{"formula": "tetragonal LiIn2Ge2", "sg": "I4_1/amd", "xc": "DFT (PBE)", "formation energy per atom [eV/atom]": 0.04}
{"formula": "CuPt-ordered InP0.5As0.5", "xc": "r2SCAN+D3(BJ)", "remark": "doubtful: it includes the strain energy of another functional's geometry", "formation energy per atom [eV/atom]": -0.36}
{"formula": "hexagonal Os3Ga", "sg": "P6_3/mmc", "xc": "DFT (PBE)", "formation energy per atom [eV/atom]": 0.37}
{"formula": "rhombohedral Ta2Nb2MoC5", "sg": "R-3m", "xc": "DFT-LDA", "formation energy per atom [eV/atom]": -0.56}
{"formula": "Cs2PdCuF6", "sg": "Fm-3m", "xc": "DFT-LDA", "formation energy per atom [eV/atom]": -2.29}
{"formula": "tetragonal SrPbGe2O6", "sg": "P4/mmm", "xc": "DFT (PBEsol)", "formation energy per atom [eV/atom]": -1.88}
{"formula": "hexagonal MoGa2", "sg": "P6_3/mmc", "xc": "PW91", "formation energy per atom [eV/atom]": 0.30}
{"formula": "BaAlBO3F2", "sg": "P-62c", "xc": "SevenNet-l3i5 (machine-learned potential)", "formation energy per atom [eV/atom]": -3.20}
{"formula": "tetragonal Gd2MnFeSi2", "sg": "P-4m2", "xc": "DFT (PBEsol)", "formation energy per atom [eV/atom]": -0.63}
{"formula": "cubic trigermanium tetranitride (Ge3N4)", "sg": "I-43d", "xc": "PET-MAD-S 1.6 (machine-learned potential)", "formation energy per atom [eV/atom]": -0.13, "measured": "Ge3N4 (phase not stated): formation enthalpy = -15.1 kcal/mol (298 K)"}
{"formula": "tetragonal CdSnO2", "sg": "P4mm", "xc": "MACE-MPA-0 (machine-learned potential)", "remark": "doubtful: it includes the strain energy of another functional's geometry", "formation energy per atom [eV/atom]": -1.11}
{"formula": "cubic FeNi2Se4", "sg": "Fd-3m", "xc": "DFT-LDA", "formation energy per atom [eV/atom]": -0.25}
{"formula": "hexagonal VSiC2", "sg": "P6_3mc", "xc": "revPBE", "remark": "doubtful: it includes the strain energy of another functional's geometry", "formation energy per atom [eV/atom]": 0.06}
{"formula": "rhombohedral YMo6S8", "sg": "R-3", "xc": "SevenNet-l3i5 (machine-learned potential)", "formation energy per atom [eV/atom]": -0.93}
{"formula": "tetragonal LaBiAl2O6", "sg": "P4/nbm", "xc": "PBE+D3(BJ)", "remark": "doubtful: it includes the strain energy of another functional's geometry", "formation energy per atom [eV/atom]": -2.81}
{"formula": "hexagonal lithium aluminium oxide (LiAlO2)", "sg": "P6_3/mmc", "xc": "SevenNet-0 (machine-learned potential)", "formation energy per atom [eV/atom]": -2.55, "measured": "LiAlO2 (P41212): formation enthalpy = -1190 kJ/mol (298 K, Kubaschewski's thermochemical tables)"}
{"formula": "NbMo", "sg": "Cmm2", "xc": "DFT (PBEsol)", "formation energy per atom [eV/atom]": -0.07}
{"formula": "cubic CsKAgSbCl6", "sg": "F-43m", "xc": "DFT (PBE)", "formation energy per atom [eV/atom]": -1.28}
{"formula": "monoclinic In2GaAlSb4", "sg": "Pm", "xc": "DFT (PBEsol)", "formation energy per atom [eV/atom]": -0.08}
{"formula": "orthorhombic Ba2CuCrF8", "sg": "Fmmm", "xc": "DFT (PBE)", "formation energy per atom [eV/atom]": -2.91}
{"formula": "PbGeAs2", "sg": "R3m", "xc": "PBE+D3(BJ)", "formation energy per atom [eV/atom]": 0.16}
{"formula": "monoclinic GaB3PSb2As", "sg": "Pm", "xc": "PET-OMat-S (machine-learned potential)", "formation energy per atom [eV/atom]": 0.23}
{"formula": "orthorhombic Be3CaO4", "sg": "Amm2", "xc": "SevenNet-0 (machine-learned potential)", "formation energy per atom [eV/atom]": -2.51}
{"formula": "trigonal AuInTe2", "sg": "P3m1", "xc": "DFT (PBE)", "formation energy per atom [eV/atom]": -0.21}
{"formula": "Co3Ni4Ag", "sg": "P2/m", "xc": "DFT (PBE)", "formation energy per atom [eV/atom]": 0.18}
{"formula": "WMoGe2Si2", "sg": "Cm", "xc": "DFT (PBE)", "formation energy per atom [eV/atom]": -0.20}
{"formula": "Sc2ZnGeO6", "sg": "P-6m2", "xc": "MACE-MPA-0 (machine-learned potential)", "formation energy per atom [eV/atom]": -2.54}
{"formula": "monoclinic ordered CdS0.8Se0.2", "sg": "Cm", "xc": "r2SCAN meta-GGA", "formation energy per atom [eV/atom]": -0.78}
{"formula": "hexagonal iron monosilicide (FeSi)", "sg": "P6_3/mmc", "xc": "RPBE", "formation energy per atom [eV/atom]": 0.24, "measured": "FeSi (P213): formation enthalpy = -19 kcal/mol (298 K)"}
{"formula": "monoclinic Ga2NAs", "sg": "Cm", "xc": "DFT (PBEsol)", "formation energy per atom [eV/atom]": -0.18}
{"formula": "cubic ordered Mg0.75Zn0.25O", "sg": "Pm-3m", "xc": "r2SCAN meta-GGA", "formation energy per atom [eV/atom]": -2.61}
{"formula": "cubic InGe2TaO6", "sg": "Fm-3m", "xc": "DFT-LDA", "formation energy per atom [eV/atom]": -1.75}